DFT results

Sc4AgCu2Al (R-3m), neutral antisite Cu on the Ag sublattice, 32-atom supercell | r²SCAN | DOS within ~0.4 eV of EF: 0.722 states/eV per atom
Mo4C3 (R3m) | r2SCAN+SOC (remark: doubtful: the average over energy may be far from the value at the Fermi level itself, and can even change the other way) | DOS within ~0.4 eV of EF: 0.541 states/eV per atom
ordered TiPdIn0.5Ga0.5 (P-6m2), neutral Ga vacancy, 36-atom supercell | optB86b-vdW | DOS within ~0.4 eV of EF: 0.768 states/eV per atom
ordered MoCoGe0.25Si0.75 (C2), Al at the Si position (site 1 of 2), 1 in every 9 substituted | GGA-PBEsol | DOS within ~0.4 eV of EF: 0.727 states/eV per atom
full-Heusler Co2FeAl | HSE | DOS within ~0.4 eV of EF: 0.479 states/eV per atom | spin polarisation of the electronic states near the Fermi level: -45.99 % | largest local magnetic moment (spin contribution): 3.173 μB; vs experiment: CoFe0.5Al0.5 (Pm-3m): ordered moment = 2.68 μB (film, 10 nm, for Fe, 300 K, XMCD sum rules)
Mg2Rh2Al (P4/mbm), neutral Mg vacancy, 40-atom supercell | HISS | DOS within ~0.4 eV of EF: 0.145 states/eV per atom
MgZr3Ti2 (P4/mmm), neutral Ti vacancy, 24-atom supercell | r²SCAN | DOS within ~0.4 eV of EF: 1.014 states/eV per atom
Ca2MgPt4Ge3 (C222) | GGA-PBEsol (remark: doubtful: the cells may differ in a second way, such as a distortion that only some of them made, so their differences needn't come from the stated change) | DOS within ~0.4 eV of EF: 0.511 states/eV per atom
L12 NbRu3 (Pm-3m), Ag at the Nb position, 1 in every 8 substituted | HSE | DOS within ~0.4 eV of EF: 0.828 states/eV per atom
Y4GaTeSe2 (P2/m), neutral Se vacancy (site 2 of 2), 32-atom cell | HSE | DOS within ~0.4 eV of EF: 0.349 states/eV per atom
Au2Ag4InSn3 (Amm2) | vdW-DF3-opt2 | DOS within ~0.4 eV of EF: 0.364 states/eV per atom
Ti8C3N4 (C2/m), P at the C position (site 2 of 2), 1 in every 6 substituted | HSE | DOS within ~0.4 eV of EF: 0.270 states/eV per atom
HfZr2TaN4 (P3m1), neutral Ta vacancy, 32-atom cell | r²SCAN | DOS within ~0.4 eV of EF: 0.299 states/eV per atom
Ba3Zr2TaO9 (P-3m1), F at the O position (next to 2 Zr), 1 in every 18 substituted | r2SCAN+rVV10 | DOS within ~0.4 eV of EF: 0.220 states/eV per atom
SrPt3Si2 (P63/mmc) | AM05 (remark: doubtful) | DOS within ~0.4 eV of EF: 0.424 states/eV per atom
Sr2PdZn5 (P21/m) | r²SCAN | DOS within ~0.4 eV of EF: 0.448 states/eV per atom